Calculated properties

matlockite-type BaFBr in P4/nmm
functional: DFT-PBE
mean high-frequency relative permittivity: 3.204
static refractive index n(0) averaged over directions: 1.790
n_e − n_o: -0.025
measured: refractive index = 1.724 (powder, at 589 nm, along c, grain immersion in white light)